Computed values

At the DFT (PBE) level, alpha-CsCl ((110) in-plane biaxial strain of +1.5%) (remark: without LO-TO splitting) shows an ω$_{max}$(Γ) of 78 cm⁻¹. Experiment gives CsCl (Pm-3m) a highest zone-centre phonon of 101 cm⁻¹ (film, far-infrared transmission).